Computed values

As measured, ZnS (P63mc) has a volume of 19.81 Å³/atom (diffraction).
Q: What does vdW-DF-cx give for wurtzite ZnS in P63mc?
A: The volume per atom is 19.4 A^3/atom.